Computed values

At the HSE06@PBE level, KRbAu<sub>2</sub>O<sub>4</sub> in Amm2 ((001) in-plane biaxial strain of -2%) shows a calculated energy band gap of 3.3 eV.
At the DFT (PBE) level, vacancy-ordered double perovskite Cs<sub>2</sub>TeCl<sub>6</sub> (-2.4% strain applied along the [110] axis) shows a calculated energy band gap of 2.7 eV. In the lab, unstrained Cs2TeCl6 (Fm-3m) shows an optical gap of 3.15 eV (powder, 300 K, UV-vis absorption).
According to r2SCAN meta-GGA, Tl3SbS3 in R3m has a calculated energy band gap of 1.8 eV. In the lab, Tl3SbS3 (R3m) shows a band gap of 1.8 eV.
At the DFT (PBEsol) level, Mg<sub>3</sub>Se<sub>2</sub>Te in P3m1 ((0001) in-plane biaxial strain of +1.5%) shows a calculated energy band gap of 1.7 eV.
According to r2SCANh, In<sub>3</sub>PAs<sub>2</sub> in P3m1 has a calculated energy band gap of 0.8 eV. In experiments on In3PAs2 (alloy, F-43m), the band gap is 0.7 eV (0 K, transmission edge and photoluminescence).
According to DFT (PBEsol), Fe<sub>7</sub>PtPd<sub>6</sub> in P4/mmm ((001) in-plane biaxial strain of +1.5%) has a calculated energy band gap of 0.0 eV.
At the GLLB-SC level, K<sub>2</sub>Sn<sub>2</sub>AsSb in P3m1 shows a calculated energy band gap of 0.6 eV.
At the PBE0@PBE level, HInO<sub>2</sub> in Pmn2<sub>1</sub> ((001) in-plane biaxial strain of -2.4%) shows a calculated energy band gap of 4.1 eV. When HInO2 (Pmn21) is measured, the optical gap is 3.7 eV (at an unstated temperature, by diffuse reflectance, on a powder).
According to PBE0, tetragonal BaTiO<sub>3</sub> (+1.8% shear, axes [110] and [001]) (remark: doubtful: the cells may differ in a second way, such as a distortion that only some of them made, so their differences needn't come from the stated change) has a calculated energy band gap of 4.3 eV. In the lab, unstrained BaTiO3 (P4mm) shows a band gap of 3.1 eV (powder, diffuse reflectance).
At the DFT-LDA level, Ni<sub>11</sub>Ge<sub>2</sub>Te<sub>4</sub> in P4mm (under 4 GPa pressure) shows a calculated energy band gap of 0.0 eV.
At the GW (G0W0 from PBEsol) level, Sn<sub>2</sub>Ge<sub>2</sub>SSe<sub>3</sub> in Pm (+2.4% strain applied along the [100] axis) (remark: doubtful: the k-points may have missed a band edge, or a crossing of bands) shows a calculated energy band gap of 0.9 eV.
At the GFN1-xTB (tight binding) level, a free-standing 2D crystal of WMo<sub>2</sub>S<sub>6</sub> (+3.6% equibiaxial in-plane strain) shows a calculated energy band gap of 0.8 eV.
At the HSE06 hybrid DFT level, Sc2In3Al3N8 in Cmm2 shows a calculated energy band gap of 2.6 eV.
According to r2SCANh, TlSbS<sub>2</sub> in R-3m has a calculated energy band gap of 0.7 eV. In experiments on TlSbS2 (P-1), the band gap is 1.67 eV (direct).
At the DFT (PBE) level, GeC in I-4m2 shows a calculated energy band gap of 0.0 eV.
At the HSE06@PBE level, GeSi<sub>2</sub>O<sub>6</sub> in C222 ((001) in-plane biaxial strain of +1.5%) shows a calculated energy band gap of 6.5 eV.
According to WC, a free-standing 2D crystal of ZrTe<sub>5</sub> has a calculated energy band gap of 0.0 eV.
According to WC, AgIn in Pm-3m has a calculated energy band gap of 0.0 eV.
At the DFT (PBE) level, Lu<sub>2</sub>ScAlO<sub>6</sub> in P4/mmm shows a calculated energy band gap of 2.7 eV.
At the DFT (PBEsol) level, Cd<sub>2</sub>ZnTe<sub>3</sub> in I-4m2 shows a calculated energy band gap of 0.6 eV.
According to PBE+D3(BJ), ordered InSe<sub>0.5</sub>S<sub>0.5</sub> in P-3m1 has a calculated energy band gap of 0.6 eV.
According to GW (G0W0 from PBE), loellingite FeAs<sub>2</sub> (in the RuAs<sub>2</sub> lattice) (remark: doubtful: the step to a band edge, which was taken from another method's bands, may not hold here) has a calculated energy band gap of 0.3 eV. When unstrained FeAs2 (marcasite/loellingite type, Pnnm) is measured, the band gap is 0.2 eV (300 to 550 K, thermal gap, from slope Eg/2kT, resistivity vs temperature).
According to DFT (PBEsol), anatase-type SnO<sub>2</sub> ((100) in-plane biaxial strain of -1.5%) has a calculated energy band gap of 1.7 eV. In experiments on unstrained SnO2 (phase not stated), the band gap is 3.6 eV (bulk, approximate).
At the DFT (PBEsol) level, Y<sub>2</sub>Re<sub>4</sub>SiGeC<sub>2</sub> in Amm2 ((001) in-plane biaxial strain of -2.4%) shows a calculated energy band gap of 0.0 eV.